## AlGa2P3 (space group I-4m2, #119), -2.4% equibiaxial strain in (001), other strain components zero
GFN1-xTB (tight binding) results
remark: without LO-TO splitting
highest-frequency Γ mode without LO–TO splitting: 418 cm⁻¹

## zirconium monoarsenide (space group Fm-3m, #225), (001) plane strained biaxially by +1%
DFT (PBE) results
ρ: 6.658 g/cm3
mean nearest-neighbour distance: 2.723 Å
minimum first-shell distance around Zr: 2.723 Å
maximum first-shell Zr–neighbour separation r_max: 2.758 Å
lattice strain Δd/d0 of the (001) planes: -0.286 %

## ordered Hf0.5Ti0.5Te2 (space group P-3m1, #164), uniaxially strained by -0.5% along [11-20]
PBE+D3(BJ) results
a: 3.791 Å
lattice parameter c: 12.94 Å
ρ: 7.620 g/cm3
mean nearest-neighbour distance: 2.809 Å
minimum first-shell distance around Ti: 2.762 Å
maximum first-shell Ti–neighbour separation r_max: 2.766 Å

## 21R-SiC (space group R3m)
DFT (PBEsol) results
total energy with respect to the P63mc structure (form 1): -0.16 meV per atom

## Fe2PdPt (space group Cmmm, #65), external pressure of 8 GPa
EAM (force field) results
volume per atom: 12.5 Å^3/atom

## wurtzite boron arsenide (space group P63mc, #186), (0001) plane strained biaxially by +1.2%
DFT (PBEsol) results
frequency of the lowest Γ-point optical mode (negative values denote imaginary frequencies): 129.5 cm⁻¹
mean electronic dielectric constant ε∞: 9.789

## ReSTe (space group P-6m2)
PBE+D3(BJ) results
mean density of states in a window of roughly ±0.2 eV centred on EF: 0.880 states/eV per atom

## CdCl2 (space group R-3m), +2% biaxial strain in the (0001) plane
DFT (LDA) results
volume per atom: 23.9 Å^3/atom
experiment: unstrained CdCl2 (R-3m): volume 24.94 Å³/atom (diffraction)

## lead(II) chloride, 2D sheet, uniaxially strained by -0.5% along a shortest lattice vector
RPBE results
calculated direct gap Eg,dir: 3.745 eV

## MgZn3O4 (space group P3m1), -0.5% biaxial strain in the (0001) plane
HSE06@PBE results
calculated direct gap Eg,dir: 2.996 eV
experiment: MgZn3O4 (alloy, P63mc): band gap 3.83 eV (film, optical absorption)

## B2 AuCd, (001) plane strained biaxially by +2.4%
DFT (PBEsol) results
remark: doubtful: the k-mesh, or the interpolation on it, may be too coarse
volume per atom: 18.4 Å^3/atom
experiment: unstrained AuCd (Pm-3m): volume 18.30 Å³/atom (diffraction)

## Sr2ZrTiO6 (space group Amm2), at 6 GPa
rigid-ion Morse (force field) results
remark: doubtful
volume per atom: 12.9 Å^3/atom

## AsGa6N5 (space group P31m, #157), (0001) plane strained biaxially by -0.8%
GFN1-xTB (tight binding) results
volume per atom: 14.2 Å^3/atom

## Fe2PtNi (space group I4/mmm)
SevenNet-0 (machine-learned potential) results
frequency of the lowest Γ-point optical mode (negative values denote imaginary frequencies): 118.6 cm⁻¹

## K4NbO6Sb (space group P3, #143)
MACE-MPA-0 (machine-learned potential) results
remark: without LO-TO splitting
highest-frequency Γ mode without LO–TO splitting: 753 cm⁻¹

## Mg4HfTiSe8 (space group P2221)
DFT (PBEsol) results
conduction-band effective mass: 0.94 m0